Formula	Space group	System	experiment	Theory	Remark	Computed band gap [eV]
V2AlN	P63/mmc	(11-20) surface, 7.1 Å film	-	DFT-HSE06	-	0.00
TiPo	P6₃/mmc, no. 194	(112̄0) surface plane, 5.6 Å thin film	-	r2SCAN+D3(BJ)+SOC	-	0.00
In₄Ag₂PdBa	R3̄m, no. 166	(101̄0) surface plane, 4.0 Å thin film	-	DFT-r2SCAN	-	0.00
CaYO4	Cm	(010) surface, 7.5 Å film	-	DFT-HSE06	-	0.35
LiYF4	I41/a	(101) surface, 9.3 Å film	bulk LiYF4 (scheelite, I41/a): band gap 10.0 eV	DFT-HSE06	doubtful: the cell's symmetry or starting geometry may have kept it from a lower structure	8.37
AlZnNi₄Hf₂	P3̄m1, no. 164	(112̄0) surface plane, 10.1 Å thin film	-	DFT-HSE06	-	0.00
Ta₂HfSiGe	Pmc2₁, no. 26	-	-	AM05	-	0.00
WMoTe4	Cmm2	sheet, 1 layer	-	DFT-HSE06	-	1.48
Rh₂W	I4₁/amd, no. 141	-	-	SG4	-	0.00
Ti2WCo3Ge3	Amm2	-	-	PBEsol+DMFT	-	0.00
GaIn₄As₅	Cm, no. 8	-	In0.8Ga0.2As (alloy, zinc blende, F-43m): band gap 0.51 eV (film, 300 K, photoluminescence)	r2SCAN+rVV10	doubtful: the gap is so narrow that the bands may be crossed or inverted	0.12
Ca₃SbBr₃	Pm3̄m, no. 221	-	-	DFT-HSE06	-	2.51
Cd₃Mg₂Te₅	I4̄m2, no. 119	(100) surface plane, 4.6 Å thin film	Cd0.6Mg0.4Te (alloy, F-43m): band gap 2.35 eV (film, 5 K)	DFT-HSE06	-	3.00
MnB2	C2/m	-	MnB2 (P6/mmm): band gap 0 eV (a metal, no gap)	DFT-r2SCAN	-	0.00
CuCoMgO₃	Pmn2₁, no. 31	-	-	DFT-HSE06	doubtful	1.51
HgCd₂S₃	P3m1, no. 156	(112̄0) surface plane, 4.1 Å thin film	-	DFT-r2SCAN	-	2.09
MoTiV₂O₈	Immm, no. 71	(001) surface plane, 9.8 Å thin film	-	DFT-HSE06	doubtful	0.22
Al₃N₂P	Cmc2₁, no. 36	-	-	B3PW91	-	3.94
NiPtFeCo	P2/m, no. 10	-	-	DFT-HSE06	-	0.00
NbZr₃Hf	-	(010) slab, slab thickness of about 14 Å, indexed in the ordered cell, Zr atoms nearest the surface replaced with Ta	-	HSE03	-	0.00
CuAu₅	Cmmm, no. 65	(100) surface plane, 9.8 Å thin film	-	DFT-HSE06	-	0.00
CoNiSn4	R-3m	(11-20) surface, 8.7 Å film	-	DFT-HSE06	-	0.00
cobalt distannide	-	(100) slab, with a thickness of about 13 Å	-	HSE12s	-	0.00
Al₃CuAg	P3̄m1, no. 164	-	-	DFT-HSE06	-	0.00